| compound | symmetry | system | method | remark | result | measured |
|---|---|---|---|---|---|---|
| Ag2HgSnS2Se2 | Amm2 | - | HSE06 hybrid DFT | doubtful | k (589 nm) 0.522 | - |
| PdO2F | C2221 | +3% biaxial strain in (010), no Poisson relaxation | HSE06 hybrid DFT | - | density of states within about 0.2 eV of the Fermi energy 0.390 states/eV per atom | - |
| MoNbS4 | - | freestanding sheet, +1% in-plane biaxial strain | DFT-LDA | - | density of states within about 0.2 eV of the Fermi energy 0.489 states/eV per atom | - |
| rosiaite-type PbSb2O6 | - | biaxially strained by -4.5% in the (0001) plane | DFT-LDA | - | average volume per atom 14 A^3/atom | unstrained PbSb2O6 (P-31m): volume 14.54 Å³/atom (diffraction) |
| monoclinic ZrO2 | P21/c | [100]–[010] shear strain: +6.75% | r2SCAN meta-GGA | doubtful | harmonic average of the effective mass of holes over crystal directions 2.816 m0 | - |
| ordered Zr2PtZn0.75Hg0.25 | Immm | - | GGA-PBEsol | - | average volume per atom 18 A^3/atom | - |
| VMg2O3 | P-3m1 | - | r2SCAN meta-GGA | doubtful: a missing or small moment may come from starting with too little spin, or none | ΔEf -2.6 eV/atom | - |
| SnCa2Te3 | P-3m1 | - | GW (G0W0 from r²SCAN) | - | theoretical Eg 2.0 eV | - |
| Ge2SnS2Te | P3m1 | - | PET-MAD-S 1.6 (machine-learned potential) | - | bulk modulus B 28 GPa | - |
| NiAs-type BaO | P63/mmc | -0.8% biaxial strain in the (11-20) plane | evGW0@r²SCAN | - | theoretical minimum direct band gap 3.983 eV; median of the optical transition energies 9.375 eV | unstrained BaO (NaCl type, Fm-3m): smallest direct gap 3.98 eV (single crystal, 2 K, direct gap at X point) |
| Zn3Cd3SSe5 | P3m1 | - | GGA-PBEsol | - | effective mass of electrons 0.08 m0 | - |
| AlNiGe | F-43m | - | rSCAN | - | theoretical Eg 0.0 eV | - |